Computed values

r2SCAN meta-GGA run on pyrite-type OsSe₂ finished: formation energy = -0.27 eV atom⁻¹ [measured: formation enthalpy = -136 kJ/mol (powder, 298 K, torsion effusion decomposition pressures)]
r2SCAN+rVV10 run on ordered MgIn₂Se₁.₅S₂.₅ (space group P3m1, no. 156) finished: formation energy = -0.95 eV atom⁻¹
r2SCAN+rVV10 run on Heusler SnHfRu₂ (space group Fm3̄m, no. 225) finished: formation energy = -0.71 eV atom⁻¹
HSEsol run on Ag2CdGeS4 (space group Pmn21) finished: formation energy = -0.45 eV atom⁻¹